First-principles data

wurtzite MnSe
functional: r²SCAN
maximum local magnetic moment: 4.26 μ_B
magnetic polarization J: 0.00 T
magnetic energy difference ΔE = E_other − EFM (lowest-energy other order): -122 meV per magnetic atom

tetragonal CuMg₄O₅ (No. 87)
functional: r2SCAN+U+rVV10
maximum local magnetic moment: 0.73 μ_B
magnetic polarization J: 0.00 T
magnetic energy difference ΔE = E_other − EFM (lowest-energy other order): -0.7 meV per magnetic atom

hexagonal Al₂Mo₃O₈ (No. 186)
functional: r²SCAN
maximum local magnetic moment: 0.62 μ_B
magnetic polarization J: 0.00 T

hexagonal VS₂ (No. 194)
functional: HSE06+D3
maximum local magnetic moment: 0.95 μ_B
magnetic polarization J: 0.00 T
magnetic energy difference ΔE = E_other − EFM (lowest-energy other order): -2 meV per magnetic atom

monoclinic CuHg₃O₄ (No. 15)
functional: r2SCAN+U
maximum local magnetic moment: 0.64 μ_B
magnetic polarization J: 0.00 T
magnetic energy difference ΔE = E_other − EFM (lowest-energy other order): -8 meV per magnetic atom

cubic Fe₇O₁₂ (No. 204)
functional: r²SCAN
maximum local magnetic moment: 3.69 μ_B
magnetic polarization J: 0.00 T
magnetic energy difference ΔE = E_other − EFM (lowest-energy other order): -228 meV per magnetic atom

cubic LiCo₄FeO₈ (No. 216)
functional: r2SCAN+U
maximum local magnetic moment: 3.78 μ_B
magnetic polarization J: 0.00 T
magnetic energy difference ΔE = E_other − EFM (lowest-energy other order): -21 meV per magnetic atom

MnGe5Te6Se (R3m)
functional: r²SCAN
remark: the magnetic order is undecided
maximum local magnetic moment: 4.10 μ_B
magnetic polarization J: 0.00 T
absolute DOS spin polarization at EF: 0.00 %
magnetic energy difference ΔE = E_other − EFM (lowest-energy other order): -2 meV per magnetic atom

rhombohedral CrBS₃ (No. 167)
functional: r2SCAN+rVV10
maximum local magnetic moment: 2.63 μ_B
magnetic polarization J: 0.00 T
magnetic energy difference ΔE = E_other − EFM (lowest-energy other order): -40 meV per magnetic atom

tetragonal OsO₂ (No. 136)
functional: HSE
maximum local magnetic moment: 0.88 μ_B
magnetic polarization J: 0.00 T

CaVO2 (R-3m)
functional: r²SCAN
maximum local magnetic moment: 2.12 μ_B
magnetic polarization J: 0.00 T
magnetic energy difference ΔE = E_other − EFM (lowest-energy other order): -176 meV per magnetic atom

cubic BaAgCrTeO₆ (No. 216)
functional: r²SCAN
maximum local magnetic moment: 2.43 μ_B
magnetic polarization J: 0.00 T
magnetic energy difference ΔE = E_other − EFM (lowest-energy other order): -7 meV per magnetic atom

trigonal Hf₃TaV₃C₃Cl₈ (No. 156)
functional: r²SCAN
maximum local magnetic moment: 2.38 μ_B
magnetic polarization J: 0.00 T
absolute DOS spin polarization at EF: 0.00 %
magnetic energy difference ΔE = E_other − EFM (lowest-energy other order): -136 meV per magnetic atom

monoclinic FeCo₆Pt₃ (No. 12)
functional: r²SCAN
maximum local magnetic moment: 3.11 μ_B
magnetic polarization J: 1.47 T
absolute DOS spin polarization at EF: 71 %
magnetic energy difference ΔE = E_other − EFM (lowest-energy other order): 51 meV per magnetic atom

orthorhombic ordered NiHg₀.₅Cd₀.₅ (No. 43)
functional: r²SCAN
maximum local magnetic moment: 0.66 μ_B
magnetic polarization J: 0.20 T
absolute DOS spin polarization at EF: 18 %
magnetic energy difference ΔE = E_other − EFM (lowest-energy other order): 10 meV per magnetic atom

orthorhombic PtVF₈ (No. 53)
functional: r2SCAN+U+rVV10
maximum local magnetic moment: 0.75 μ_B
magnetic polarization J: 0.00 T
magnetic energy difference ΔE = E_other − EFM (lowest-energy other order): -10 meV per magnetic atom

VO (Pbcm)
functional: r²SCAN
maximum local magnetic moment: 1.97 μ_B
magnetic polarization J: 0.00 T
magnetic energy difference ΔE = E_other − EFM (lowest-energy other order): -501 meV per magnetic atom

Cr2O3 (R-3c)
functional: r²SCAN
maximum local magnetic moment: 2.35 μ_B
magnetic polarization J: 0.00 T
magnetic energy difference ΔE = E_other − EFM (lowest-energy other order): -72 meV per magnetic atom
experiment: ordered moment = 2.48 μB (for Cr, by spherical neutron polarimetry)

NaCr(SeO3)2 (P3)
functional: r2SCAN+U
remark: the magnetic order is undecided
maximum local magnetic moment: 2.46 μ_B
magnetic polarization J: 0.08 T
magnetic energy difference ΔE = E_other − EFM (lowest-energy other order): 0.0 meV per magnetic atom

cubic V₆CoSi (No. 200)
functional: r²SCAN
maximum local magnetic moment: 0.78 μ_B
magnetic polarization J: 0.00 T
absolute DOS spin polarization at EF: 0.00 %
magnetic energy difference ΔE = E_other − EFM (lowest-energy other order): -7 meV per magnetic atom

orthorhombic Fe₃Co₉Si₄ (No. 65)
functional: r²SCAN
maximum local magnetic moment: 3.03 μ_B
magnetic polarization J: 1.41 T
absolute DOS spin polarization at EF: 99 %
magnetic energy difference ΔE = E_other − EFM (lowest-energy other order): 81 meV per magnetic atom

tetragonal Li₅V₂Fe₄C₂F₅ (No. 129)
functional: r²SCAN
maximum local magnetic moment: 2.81 μ_B
absolute DOS spin polarization at EF: 38 %

monoclinic BiCrO₃
functional: r2SCAN+U
maximum local magnetic moment: 2.42 μ_B
magnetic polarization J: 0.00 T
magnetic energy difference ΔE = E_other − EFM (lowest-energy other order): -25 meV per magnetic atom
experiment: ordered moment = 2.55 μB (for Cr, by neutron diffraction), saturation moment per atom = 0.01 μB (in a saturating field, approximate weak net moment of antiferromagnet, below 120 K)

orthorhombic Fe₃As (No. 63)
functional: r²SCAN
maximum local magnetic moment: 2.88 μ_B
magnetic polarization J: 1.79 T
absolute DOS spin polarization at EF: 16 %
magnetic energy difference ΔE = E_other − EFM (lowest-energy other order): 19 meV per magnetic atom

V4S7 (P21/m)
functional: r²SCAN
remark: the magnetic order is undecided
maximum local magnetic moment: 1.43 μ_B
magnetic polarization J: 0.26 T
absolute DOS spin polarization at EF: 100 %
magnetic energy difference ΔE = E_other − EFM (lowest-energy other order): 3 meV per magnetic atom

trigonal Ba₃Pr₄P₅ (No. 164)
functional: r2SCAN+rVV10
remark: 4f moments left out; the magnetic order is undecided
maximum local magnetic moment: 0.11 μ_B
magnetic polarization J: 0.03 T
absolute DOS spin polarization at EF: 1 %

cubic CePd₃Se₄ (No. 223)
functional: r²SCAN
remark: the magnetic order is undecided
maximum local magnetic moment: 0.92 μ_B
magnetic polarization J: 0.06 T
absolute DOS spin polarization at EF: 26 %
magnetic energy difference ΔE = E_other − EFM (lowest-energy other order): 2 meV per magnetic atom

orthorhombic Mn₂Ni₃Sb₂ (No. 71)
functional: r²SCAN
maximum local magnetic moment: 3.92 μ_B
magnetic polarization J: 0.00 T
absolute DOS spin polarization at EF: 0.00 %
magnetic energy difference ΔE = E_other − EFM (lowest-energy other order): -41 meV per magnetic atom

Fe3Ni (P4/mmm)
functional: r²SCAN
maximum local magnetic moment: 2.90 μ_B
magnetic polarization J: 2.28 T
absolute DOS spin polarization at EF: 57 %
magnetic energy difference ΔE = E_other − EFM (lowest-energy other order): 69 meV per magnetic atom

tetragonal BaNi₂F₆ (No. 83)
functional: r2SCAN+U
maximum local magnetic moment: 1.74 μ_B
magnetic polarization J: 0.00 T
magnetic energy difference ΔE = E_other − EFM (lowest-energy other order): -47 meV per magnetic atom

cubic Ta₃Co₂₀B₆ (No. 225)
functional: r²SCAN
maximum local magnetic moment: 1.44 μ_B
magnetic polarization J: 0.92 T
absolute DOS spin polarization at EF: 65 %
magnetic energy difference ΔE = E_other − EFM (lowest-energy other order): 28 meV per magnetic atom

hexagonal MgTaN₂ (No. 194)
functional: r²SCAN
remark: the magnetic order is undecided
maximum local magnetic moment: 0.25 μ_B
magnetic polarization J: 0.20 T
absolute DOS spin polarization at EF: 60 %
magnetic energy difference ΔE = E_other − EFM (lowest-energy other order): 0.0 meV per magnetic atom